{"compound": "GaAl2B2P5", "space_group": "R3m", "method": "PBEsol", "formation energy [eV/atom]": -0.24}
{"compound": "LaPdInGa2", "space_group": "Imm2", "system": "biaxially strained by +4.5% in the (100) plane", "method": "SevenNet-l3i5 (machine-learned potential)", "energy relative to the unstrained cell [meV/atom]": 20.72, "mean in-plane stress, positive in tension [GPa]": 3.254}
{"compound": "C4H6N4O3Se2", "space_group": "P-1", "system": "-2.4% biaxial strain in the (100) plane, other dimensions held", "method": "r²SCAN+D3(BJ)", "mean distance to the nearest neighbour [Å]": 1.259, "shortest distance from O to its first shell of neighbours [Å]": 1.235, "longest distance from O to its first shell of neighbours [Å]": 1.613}
{"compound": "ZrCo2", "space_group": "Fd-3m", "method": "r2SCAN", "remark": "doubtful: the cells may be in different spin or electronic states, so their differences needn't come from the stated change", "lowest optical phonon at the zone centre (negative if imaginary) [cm⁻¹]": 114.0}
{"compound": "HfCu4Zn", "space_group": "F-43m", "system": "-1.5% strain applied along the [110] axis", "method": "HSE06", "density of states within about 0.2 eV of the Fermi level [states/eV per atom]": 0.107}
{"compound": "HfFe4Pt", "space_group": "F-43m", "system": "spins parallel", "method": "BEEF-vdW", "computed band gap [eV]": 0.00}
{"compound": "ordered Sn0.75Si0.25O2", "space_group": "C222", "method": "mBJ", "remark": "doubtful", "hole mass (harmonic mean over directions) [m_e]": 3.402}
{"compound": "Na2AgPS4", "space_group": "I-4", "method": "PET-MAD-S 1.6 (machine-learned potential)", "shear modulus (Hill average) [GPa]": 10.84, "Young's modulus (Hill average) [GPa]": 29.43, "elastic constant C11 [GPa]": 58.17, "elastic constant C12 [GPa]": 30.11, "elastic constant C13 [GPa]": 25.82, "elastic constant C33 [GPa]": 38.81}
{"compound": "InGaAl5Sb7", "space_group": "R3m", "method": "r2SCAN", "volume [Å³/atom]": 30.2}
{"compound": "Ta2W5", "space_group": "C2/m", "system": "biaxially strained by +2% in the (001) plane", "method": "EAM (force field)", "volume [Å³/atom]": 16.8}
{"compound": "pyrochlore Lu2V2O7", "space_group": "Fd-3m", "system": "FM", "method": "r²SCAN+rVV10", "magnetic moment [μB/atom]": 0.18, "observed": "Lu2V2O7 (pyrochlore, Fd-3m): saturation moment per atom = 0.169 μB (4.2 K)"}
{"compound": "LiSiNO", "space_group": "Pmmn", "method": "PBEsol", "elastic Debye temperature [K]": 1088}
{"compound": "ordered Sn0.8Ge0.2S0.8Se1.2", "space_group": "P3m1", "system": "+2.4% strain applied along the [0001] axis", "method": "HSE06+D3", "mean transverse strain [%]": -0.079}
{"compound": "Cu2HgSnS4", "space_group": "I-42m", "system": "biaxially strained by -1% in the (001) plane", "method": "HSE06", "computed smallest direct gap [eV]": 0.798, "observed": "unstrained Cu2HgSnS4 (I-42m): band gap = 0.9 eV (powder, diffuse reflectance)"}
{"compound": "YCr2Si2", "space_group": "I4/mmm", "method": "r2SCAN", "magnetic moment [μB/atom]": 0.00}
{"compound": "Mn2HfTeO8", "space_group": "Cmmm", "system": "spins ferromagnetic", "method": "ωB97X", "largest spin moment on one atom [μB]": 3.178}
{"compound": "K4WO5", "space_group": "I4", "system": "biaxially strained by +2% in the (110) plane", "method": "r²SCAN-L", "electron effective mass [m_e]": 0.72}
{"compound": "TaCrIrNi", "space_group": "Pmmm", "method": "HSE03", "density of states within about 0.2 eV of the Fermi level [states/eV per atom]": 0.460, "spin polarisation near the Fermi level [%]": -32.86, "largest spin moment on one atom [μB]": 2.780}
{"compound": "ordered MgSnTe0.25S0.25Se1.5", "space_group": "Cm", "system": "keeping the Mg4Zn4TeSSe6 lattice", "method": "PBEsol", "mean distance to the nearest neighbour [Å]": 2.604, "mean distance from the Sn site to its 4 nearest neighbours [Å]": 2.829}
{"compound": "PtPd3Ni4", "space_group": "I4/mmm", "method": "SevenNet-l3i5 (machine-learned potential)", "formation energy [eV/atom]": -0.02}
{"compound": "ordered Y2Si0.5Ge0.5Se", "space_group": "Cmmm", "system": "keeping the Y4SiGeTe2 lattice", "method": "r2SCAN", "density of states within about 0.2 eV of the Fermi level [states/eV per atom]": 0.185}
{"compound": "Sr3Fe2O4Br2", "space_group": "I4/mmm", "method": "PBEsol", "computed band gap [eV]": 0.00}
{"compound": "ordered Hf0.5Zr0.5MoN2", "space_group": "P3m1", "method": "rev-vdW-DF2", "density [g/cm³]": 8.128, "mean distance to the nearest neighbour [Å]": 2.083, "lattice constant a [Å]": 3.146, "lattice constant c [Å]": 12.34, "mean distance from the Mo site to its 3 nearest neighbours [Å]": 2.035}
{"compound": "CuInSe2", "space_group": "R-3m", "system": "biaxially strained by +3% in the (0001) plane", "method": "HSE06", "computed band gap [eV]": 0.00, "observed": "unstrained CuInSe2 (I-42d): band gap = 1.04 eV (298 K)"}
{"compound": "RhPd4Zn5", "space_group": "P4/mmm", "method": "WC", "density of states within about 0.2 eV of the Fermi level [states/eV per atom]": 0.276}
{"compound": "ordered Sr0.5Ca0.5SnO3", "space_group": "P4/mmm", "method": "PBEsol", "lowest optical phonon at the zone centre (negative if imaginary) [cm⁻¹]": -206.2, "mean electronic relative permittivity": 4.233, "long-wavelength refractive index (mean over directions)": 2.058}
{"compound": "Co3Sn2AgIn2", "space_group": "R3m", "method": "PBEsol", "magnetic moment [μB/atom]": 0.13}
{"compound": "BaGa6", "space_group": "Cmcm", "method": "HSE06", "density of states within about 0.4 eV of the Fermi level [states/eV per atom]": 0.281}
{"compound": "Hf2TiIrO8", "space_group": "C2/m", "system": "biaxially strained by -4.5% in the (001) plane", "method": "HSE06", "magnetic moment [μB/atom]": 0.08}
{"compound": "titanite-type CaGe2O5", "space_group": "C2/c", "method": "HSE06", "computed band gap [eV]": 4.58}
{"compound": "ordered Cd0.5Hg0.5O", "space_group": "I-42d", "method": "PBEsol", "formation energy [eV/atom]": -0.60}
{"compound": "TlTe2", "space_group": "C2/m", "method": "PET-OMAD-S (machine-learned potential)", "bulk modulus [GPa]": 17}